DFT results

Crystal; Symmetry; System; Functional; Remark; Calculated min. direct gap [eV]; expt.
Li3AcBi2(11-20) slab; P-3m1, trigonal; film 7.1 angstroms in thickness; HSE06; -; 0.826; -
InAlSe2(010) slab; P-1, triclinic; film 20.2 angstroms in thickness; HSE06; -; 1.757; -
MgPb2S3(11-20) slab; P-3m1, trigonal; film 12.0 angstroms in thickness; r²SCAN; doubtful: the cells may differ in a second way, such as a distortion that only some of them made, so their differences needn't come from the stated change; 1.939; -
RbO3(001) slab; P21/c, monoclinic; film 7.4 angstroms in thickness; EV93; -; 0.740; -
16H polytype of CdI2; P63mc, hexagonal; sheet, 1 ML; HSE06+D3; -; 3.687; CdI2 (4-layer polytype, P-3m1): smallest direct gap = 3.6 eV (film, 150 nm, 295 K, optical absorption)
Bi2Se2Te; R3m, rhombohedral; sheet, 1 ML; r2SCAN+rVV10; -; 1.530; bulk Bi2Se2Te (alloy, R-3m): band gap = 0.25 eV (ARPES at 10-80 K)
BaCaCdPAs(010) slab; Cmc21, orthorhombic; film 8.6 angstroms in thickness; PBEsol; -; 0.600; -
Al2PAs(100) slab; Pmn21, orthorhombic; film 7.9 angstroms in thickness; LDA; -; 1.764; -
RhGaSe3; P21/m; sheet, 1 layer; HSE06+D3; -; 1.788; -
In3Al2N2P3(11-20) slab; R3m, rhombohedral; film 3.8 angstroms in thickness; HSE06; -; 2.802; -
Cs2SnCl2I2; I4/mmm; (100) surface, 11.1 Å film; HSE06; -; 2.934; bulk Cs2SnCl2I2 (I4/mmm): optical gap = 2.62 eV (powder, diffuse reflectance)
Ta2SnO6(110) slab; C2/m, monoclinic; film 3.5 angstroms in thickness; HSE06; doubtful: the cell's symmetry or starting geometry may have kept it from a lower structure; 3.708; -